Computed values

Within r2SCAN, harmonic, orthorhombic bismuth metasilicate (Cmc2_1, no. 36) is found to have a lowest optical phonon at Γ (negative if imaginary) by r2SCAN of 55 cm⁻¹, a highest phonon at Γ without the LO shift by r2SCAN of 1032 cm⁻¹, a lowest phonon among the waves that double the cell (negative if imaginary) by r2SCAN of 26 cm⁻¹, a most imaginary phonon (negative, or 0 if there is none) by r2SCAN of 0 cm⁻¹, a top of the phonon spectrum by r2SCAN of 1075 cm⁻¹ and a mean phonon frequency by r2SCAN of 367 cm⁻¹.

MgTe (F-43m) was studied in r2SCAN, where its electronic permittivity by r2SCAN equals 4.96.

Within DD-RSH-CAM with spin-orbit coupling, K2Te3 (dipotassium tritelluride) (Cmc2_1, no. 36) is found to have a calculated band gap of 0.99 eV.

Within r2SCAN, the Li-Cu-Al compound Li3Cu2Al3 (R3m, no. 160) is found to have a shear modulus of 56 GPa and a Young's modulus of 135 GPa.

Within an independent-particle absorption spectrum (r2SCAN, shifted to HSE06's gap), orthorhombic Gd2TiO5 is found to have a calculated height of the onset of absorption above the band gap of 0.13 eV, a birefringence at 589 nm of 0.017 and a refractive index at 589 nm of 2.05.

Within r2SCAN, Hf5Sn3B (P63/mcm) is found to have a phonon-limited resistivity at 300 K along the best direction in r2SCAN of 32.98 μΩ cm, a ratio of the highest to the lowest resistivity by direction in r2SCAN of 3.61, a phonon-limited resistivity at 77 K by Ziman's formula in r2SCAN of 11.94 μΩ cm, a rise of the phonon-limited resistivity with temperature at 300 K in r2SCAN of 0.362 % per K, a Drude lifetime of the electrons at 300 K in r2SCAN of 9.9 fs and a plasma energy in r2SCAN of 2.79 eV.

Within r2SCAN+rVV10, mercury bismuth arsenide (HgBiAs) (R3m, no. 160) is found to have a formation energy of 0.07 eV/atom.

CuC4N2H4Cl2 (C2/m) was studied in r2SCAN+rVV10, where its density equals 2.45 g/cm³, its energy above competing phases equals 219 meV/atom and its cohesive energy equals 4.55 eV/atom.

Within r2SCAN, the (041) surface of Ca3Ag2Sn3 (Cmcm) is found to have a surface energy of 0.73 J/m2.

Gd3GaO6 (R-3) (temperature: 300) was studied in Boltzmann equation in r2SCAN, where its mean width of the phonons, as a share of their frequency, at 300 K by the Boltzmann equation in r2SCAN equals 2.80 % and its share of the lattice thermal conductivity that is tunnelling between modes at 300 K by the Boltzmann equation in r2SCAN equals 8.00 %.

Within HSE06+D3, rhombic elemental sulfur is found to have a magnetic moment of 0.00 μB/atom.

Within r2SCAN, Mg2Cu3Zn (P63/mmc) is found to have a volume of 14.4 Å³/atom.

Within r2SCAN+rVV10, hafnium tantalum selenide (HfTaSe4) (C2/m, no. 12) is found to have a spin polarisation of the current, negative for the minority spin of 0.00 %, a root-mean-square Fermi velocity of 5.70 10⁵ m/s, a lowest plasma frequency of any direction of 1.12 eV, a resistivity times mean free path of 23.5 10⁻¹⁶ Ω m², a resistivity times mean free path, along the best axis of 14.9 10⁻¹⁶ Ω m² and a resistivity times mean free path, along the worst axis of 220.1 10⁻¹⁶ Ω m².

Within r2SCAN+U, NaMn3(CO3)4 (C2, no. 5) is found to have a volume of 10.7 Å³/atom.

Within r2SCAN, Li4Ti3Sn2O12 (C2/c) (temperature: 300) is found to have a lattice thermal conductivity along c at 300 K by the Boltzmann equation in r2SCAN of 2.22 W/(m K).

PrPdGeSi (Cmcm, no. 63) was studied in r2SCAN, where its ratio of the second-greatest to the greatest of the three principal plasma energies equals 0.96, its share of sunlight that a flat surface absorbs equals 42 %, its transmittance of daylight through a film 10 nm thick equals 28 %, its plasmonic quality −ε1/ε2 at 633 nm equals 0.03, its reflectance at 633 nm equals 52 % and its contrast of the reflectance between polarisations at 633 nm equals 15 points.

Hf3Zn3C (Fd-3m) was studied in r2SCAN, where its width of the hyperbolic range of photon energy equals 0.00 eV, its chroma C* equals 4, its lightness L* equals 76, its redness a* equals 2, its yellowness b* equals 4 and its least plasma energy over polarisations equals 1.93 eV.

lithium palladium platinum boride (LiPd2PtB) (P-62m, no. 189) was studied in r2SCAN, where its magnetic moment equals 0.00 μB/atom.

Within HSE06, Li2BaGeTe4 (I-42m, no. 121) is found to have a volume of 32.2 Å³/atom.

Sr6Nb7O21 (R-3) was studied in r2SCAN, where its spin polarisation of the current, negative for the minority spin equals 0.00 %, its lowest plasma frequency of any direction equals 3.68 eV, its highest plasma frequency of any direction equals 3.76 eV, its resistivity times mean free path equals 20.7 10⁻¹⁶ Ω m², its resistivity times mean free path, along the best axis equals 20.2 10⁻¹⁶ Ω m² and its resistivity times mean free path, along the worst axis equals 21.6 10⁻¹⁶ Ω m².

Within G0W0 from r2SCAN (with r2SCAN's spin-orbit coupling added), Ag2CdSiSe2S2 (C2, no. 5) is found to have a calculated least direct gap by G0W0 with spin-orbit coupling of 1.94 eV and a calculated excess of the least direct gap over the band gap by G0W0 with spin-orbit coupling of 0.11 eV.

hafnium zinc silicide (Hf3ZnSi3) (C2/m, no. 12) was studied in Meep, on r2SCAN, where its wire-grid extinction ratio at 365 nm equals 36.7 dB and its wire-grid transmittance at 365 nm equals 64 %.

SrZnFe(PO4)2 (P-1, no. 2) (temperature: 300) was studied in Boltzmann equation in the hybrid HSE06, where its mean width of the phonons, as a share of their frequency, at 300 K by the Boltzmann equation in HSE06 equals 3.08 % and its share of the lattice thermal conductivity that is tunnelling between modes at 300 K by the Boltzmann equation in HSE06 equals 18.37 %.

Within self-consistent phonons (a learned potential corrected by r2SCAN, on DFT's structure as the potential relaxed it when warm), K3NO4 (potassium orthonitrate) (Pnma, no. 62) is found to have a vibrational free energy at 300 K by SCPH in a potential corrected to r2SCAN of 30.5 meV per atom, a volume at 300 K by SCPH in a potential corrected to r2SCAN of 15.70 Å³ per atom and an anharmonicity σ at 300 K by SCPH in a potential corrected to r2SCAN of 0.258. In experiments on it, the volume is 15.38 Å³/atom (diffraction).